Computed values

Calculations on monoclinic manganese iodide (MnI₂) (C2/m) with TPSSh yield a calculated VBM–CBM gap of 2.75 eV. Experimentally, MnI2 (P-3m1) has a band gap of 4.4 eV (film, 1 layer, scanning tunnelling microscopy and spectroscopy).
Calculations on monoclinic Al₄BGaP₆ (Cm) (under uniaxial strain of +2% in the [010] direction) with MS2 yield a calculated VBM–CBM gap of 1.52 eV.
With HSE06+D3(BJ), we obtain for H3CdSCl3 (Pm) a calculated VBM–CBM gap of 3.01 eV.
Calculations on SiH3Cl (Cmc21) with HSE06+D3 yield a calculated VBM–CBM gap of 6.86 eV.
Calculations on tetragonal lanthanum ruthenium gallium silicide (La₂Ru₂GaSi) (P4mm) with HSE12s+SOC yield a calculated VBM–CBM gap of 0.00 eV.
With HSE06 hybrid DFT, we obtain for hexagonal indium antimonide (InSb) (P6₃/mmc) a calculated VBM–CBM gap of 0.00 eV. Experiment gives InSb (ZnS type, F-43m) a band gap of 0.17 eV (298 K).
With HSE06 hybrid DFT, we obtain for monoclinic Ba₃Cu₆Ge₂Si (C2/c) a calculated VBM–CBM gap of 0.00 eV.
Calculations on hexagonal ordered SrAuP₀.₅As₀.₅ (P6̄m2) (+2.4% [112̄0] uniaxial strain, lateral dimensions fixed) with r2SCAN meta-GGA yield a calculated VBM–CBM gap of 0.00 eV.
With HSE06 hybrid DFT, we obtain for cubic Ir-Ti-Ga compound Ir₂TiGa (Fm3̄m) a calculated VBM–CBM gap of 0.00 eV.
With DFT-LDA, we obtain for tetragonal ordered Ga₀.₈Al₀.₂As (I4̄) (biaxially strained by +1.5% in the (001) plane, cell otherwise fixed) a calculated VBM–CBM gap of 0.53 eV. When Ga0.8Al0.2As (alloy, F-43m) is measured, the band gap is 1.76 eV (film, low temperature, -400 mV bias, photocurrent onset).
With HSE12, we obtain for orthorhombic MoNbReSe₈W (Pmm2) (-0.75% (010) biaxial strain) a calculated VBM–CBM gap of 0.00 eV.
Calculations on orthorhombic BrHgI (Cmc2₁) with DD-RSH-CAM yield a calculated VBM–CBM gap of 4.19 eV. In the lab, BrHgI (alloy, Cmc21) shows a band gap of 2.7 eV (approximate absorption edge from UV-vis diffuse reflectance).
With DFT (PBEsol), we obtain for Ge2MgSSe2 (P-3m1) a calculated VBM–CBM gap of 0.37 eV.
Calculations on C4H5N3O2 (P1) (-1% uniaxial strain along [010]) with HSE06+D3 yield a calculated VBM–CBM gap of 3.36 eV.
With HSE06 hybrid DFT, we obtain for rhombohedral magnesium zirconium lead oxide (Mg₂ZrPbO₆) (R3) (+3% (0001) biaxial strain) a calculated VBM–CBM gap of 3.67 eV.
Calculations on monoclinic S₂Se₄Sn₂Zr (Cm) (pressure: 1 GPa) with ωB97X yield a calculated VBM–CBM gap of 5.20 eV.